{"formula": "NbZrP", "sg": "I4/mmm, tetragonal", "xc": "DFT (r2SCAN)", "remark": "without LO-TO splitting", "ω_max(Γ) [1/cm]": 328}
{"formula": "barium dioxide", "sg": "Immm, orthorhombic", "xc": "MACE-MPA-0 (machine-learned potential)", "remark": "without LO-TO splitting", "ω_max(Γ) [1/cm]": 858, "experimental value": "BaO2 (I4/mmm): highest zone-centre phonon = 843 cm⁻¹ (powder, Raman)"}
{"formula": "Sr4GeSI2", "sg": "P2/m", "xc": "PET-OMat-S (machine-learned potential)", "volume [A^3/atom]": 36}
{"formula": "AgCuZn2", "sg": "I4/mmm", "xc": "HISS", "near-Fermi-level density of states (DOS, window half-width ≈ 0.2 eV) [states/eV per atom]": 0.206, "mean Fermi speed [10⁵ m/s]": 16.53}
{"formula": "TiZrSn2Sb2", "sg": "P4mm", "xc": "vdW-DF3-opt1", "near-Fermi-level density of states (DOS, window half-width ≈ 0.2 eV) [states/eV per atom]": 0.498}
{"formula": "SiCl3Br", "sg": "Pmn2_1, orthorhombic", "xc": "r2SCAN+D3(BJ)", "ρ [g/cm³]": 2.370, "average nearest-neighbor distance ⟨dNN⟩ [Å]": 2.056, "unit cell dimension a [Å]": 7.672, "b lattice parameter [Å]": 6.440, "unit cell dimension c [Å]": 6.080, "mean bond length between the Si site and its 4 nearest neighbours [Å]": 2.064}
{"formula": "PdAgNb4", "sg": "Cmmm, orthorhombic", "xc": "DFT (PBEsol)", "volume [A^3/atom]": 17}
{"formula": "AlCu2Ir", "sg": "F-43m, cubic", "xc": "DFT (PBEsol)", "volume [A^3/atom]": 13}
{"formula": "Ni2CuAl", "sg": "I4/mmm", "xc": "hybrid DFT (HSE06)", "E_form [eV/atom]": -0.4, "experimental value": "Ni2CuAl (alloy, Pm-3m): formation enthalpy = -155.6 kJ/mol (high-temperature direct reaction calorimetry)"}
{"formula": "SrB2SiO6", "sg": "R-3", "case": "on the lattice of CaB2SiO6", "xc": "MACE-MPA-0 (machine-learned potential)", "lowest optical-branch frequency at the BZ center (negative for an imaginary mode) [1/cm]": 159.2}
{"formula": "ordered WSe0.25Te1.75", "sg": "Cm, monoclinic", "case": "uniaxial strain ∥ [001]: +1.6%", "xc": "r2SCAN+rVV10", "lowest optical-branch frequency at the BZ center (negative for an imaginary mode) [1/cm]": 21.15}
{"formula": "V3N2", "sg": "R-3c, rhombohedral", "case": "cell parameters taken from Nb3N2", "xc": "DFT-LDA", "near-Fermi-level density of states (DOS, window half-width ≈ 0.2 eV) [states/eV per atom]": 0.973}